Simulation summary

Ni$_{3}$AgSb$_{2}$Bi (Cm), -1.5% uniaxial strain parallel to [001] by DFT-r2SCAN → unit-cell parameter a 12.58 Å, unit-cell parameter b 4.128 Å, c 4.966 Å, crystal density 9.630 g/cm^3, ⟨d$_{NN}$⟩ 2.550 Å, shortest Ag–neighbor distance in the first coordination shell 2.679 Å
C$_{16}$H$_{12}$Te$_{2}$ (P2$_{1}$/c) by mBEEF → directional harmonic mean hole mass ⟨1/m$_{h}$*⟩⁻¹ 2.933 m0
CrAl$_{2}$ (Pnma), spin polarization neglected by LAK (remark: doubtful: it includes the strain energy of another functional's geometry) → E − E(FM start) 418.4 meV per Cr atom
Y$_{6}$AlN$_{7}$ (I4/mmm) by PET-OMat-S (machine-learned potential) → lowest zone-center optical phonon frequency (negative if imaginary) -309.8 1/cm
C$_{3}$HClTe$_{3}$ (P2$_{1}$/c), under 4 GPa by rVV10 → volume per atom 20 Å^3/atom
RuSb (Pnma), (010) biaxial strain, ε = +2.4% by DFT-r2SCAN → unit-cell parameter a 6.017 Å, unit-cell parameter b 3.660 Å, c 6.751 Å, crystal density 9.956 g/cm^3, ⟨d$_{NN}$⟩ 2.631 Å, shortest Sb–neighbor distance in the first coordination shell 2.631 Å [experiment: RuSb (Pnma): a = 5.961, b = 3.702, c = 6.58 Å (diffraction, on the paper's own axes)]
B5AlN4P2 (R3) by DFT-HSE06 (remark: doubtful: it includes the strain energy of another functional's geometry) → ΔE$_{f}$ -0.6 eV/atom
Rb3KZn2Pb2 (Pm), -0.75% biaxial strain in the (001) plane by DFT-PBEsol → calculated smallest direct gap 0.422 eV
Ga$_{2}$Al$_{6}$N$_{6}$AsP (Cm), +3% uniaxial strain parallel to [100] by SOGGA → volume per atom 13 Å^3/atom
Cs$_{2}$KRbTe$_{6}$ (Cm) by DFT (LDA) (remark: doubtful: it includes the strain energy of another functional's geometry) → ΔE$_{f}$ -0.7 eV/atom
CuGaO$_{2}$ (Pna2$_{1}$), -1.6% uniaxial strain parallel to [001] by DFT-r2SCAN → median optical transition energy 4.495 eV, strain energy per atom 1.126 meV per atom, applied uniaxial stress (σ > 0 for tension) -1.990 GPa
W$_{2}$CoPtNi$_{2}$ (P4mm) by DFT (LDA) → DOS near E$_{F}$ (about ±0.2 eV) 1.093 states/eV per atom, spin polarization near E$_{F}$ -15.58 %, Hill-averaged shear modulus G$_{H}$ 114.1 GPa, Hill Young's modulus E$_{H}$ 303.3 GPa, elastic stiffness constant C$_{11}$ 495.9 GPa, elastic stiffness constant C$_{12}$ 182.0 GPa
MgSnH$_{6}$ (P312) by PBE0 → calculated energy gap 2.3 eV
Ni$_{3}$IrPt$_{4}$ (I4/mmm) by DFT-PBEsol → volume per atom 13 Å^3/atom
In2S3 (R-3c), -0.5% uniaxial strain along [11-20] by DFT-PBEsol → volume per atom 22 Å^3/atom [experiment: unstrained In2S3 (R-3c): volume 21.83 Å³/atom (diffraction)]
Li2RhGa (F-43m), -1.2% biaxial strain in the (001) plane by N12 → lowest zone-center optical phonon frequency (negative if imaginary) 198.7 1/cm
Ag$_{4}$S$_{3}$ (I4$_{1}$/amd) by DFT-PBEsol → calculated energy gap 0.0 eV
AgCu$_{2}$Al$_{4}$ (Cmmm), same cell size and shape as RhCu$_{2}$Al$_{4}$ by MS0 → DOS near E$_{F}$ (about ±0.2 eV) 0.256 states/eV per atom
Pd3V2S8 (P-3m1) by HSE06+D3(BJ) → ΔE$_{f}$ -0.7 eV/atom
AgAlO$_{2}$ (Pna2$_{1}$) by rMGGAC → calculated energy gap 1.4 eV [experiment: band gap 2.83 eV]
SrCaZr$_{2}$O$_{6}$ (P4/mmm) by SevenNet-0 (machine-learned potential) → volume per atom 15 Å^3/atom
CoPtCu$_{3}$Al$_{3}$ (P4mm) by DFT-r2SCAN → magnetization M 0.1 μB/atom
Pb$_{3}$SnSe$_{4}$ (I4/mmm) by MACE-MPA-0 (machine-learned potential) → ΔE$_{f}$ -0.5 eV/atom
FeS (P6$_{3}$/mmc) by MVS → DOS near E$_{F}$ (about ±0.2 eV) 1.070 states/eV per atom, mean Fermi velocity ⟨v$_{F}$⟩ 2.437 10⁵ m/s
AgNCO (Cm) by HSE06+D3(BJ) (remark: doubtful: it includes the strain energy of another functional's geometry) → energy relative to the P21/m ordering 36.95 meV per atom
Mg$_{2}$HfTiIr$_{2}$Zn$_{2}$ (P$\bar{4}$m2) by DFT-PBEsol → compression modulus 146 GPa
TaMn$_{2}$Ga (P4/mmm), (001) biaxial strain, ε = +2.4% by PBEsol+SOC → DOS near E$_{F}$ (about ±0.2 eV) 0.706 states/eV per atom, max. atomic spin moment m$_{s}$ 1.171 Bohr magnetons, max. abs. orbital moment on a single atom 0.040 Bohr magnetons
Mn$_{2}$Pt$_{2}$Ni$_{5}$ (C2/m) by DFT-PBEsol → DOS near E$_{F}$ (about ±0.2 eV) 1.082 states/eV per atom, spin polarization near E$_{F}$ -23.02 %, max. atomic spin moment m$_{s}$ 3.306 Bohr magnetons
Nb$_{2}$O$_{5}$ (P$\bar{1}$), under 4 GPa by rev-vdW-DF2 → directional harmonic mean hole mass ⟨1/m$_{h}$*⟩⁻¹ 1.934 m0
Hg4SSeTe2 (P1) by DFT-r2SCAN → energy relative to the I$\bar{4}$2m ordering -3.708 meV per atom
Fe$_{3}$Al (I4/mmm), (001) biaxial strain, ε = -2% by EAM (force field) → volume per atom 12 Å^3/atom
Ag$_{2}$ReF$_{6}$ (P$\bar{3}$m1) by DFT-PBEsol (remark: without LO-TO splitting) → ω$_{max}$(Γ) 593 1/cm